Calculated properties

* RbAg₂SbS₄ [P3₂21], r2SCAN+rVV10 optimized structure: G0W0@PBE theoretical direct band gap 1.96 eV
* copper(I) thiocyanate [Pbca], geometry optimized with r2SCAN: G0W0@r2SCAN, plus r2SCAN's shift by spin-orbit coupling theoretical direct band gap 4.01 eV [measured: CuSCN (rhombohedral beta-CuSCN, R3m): smallest direct gap = 3.84 eV (film, UV-vis absorption)]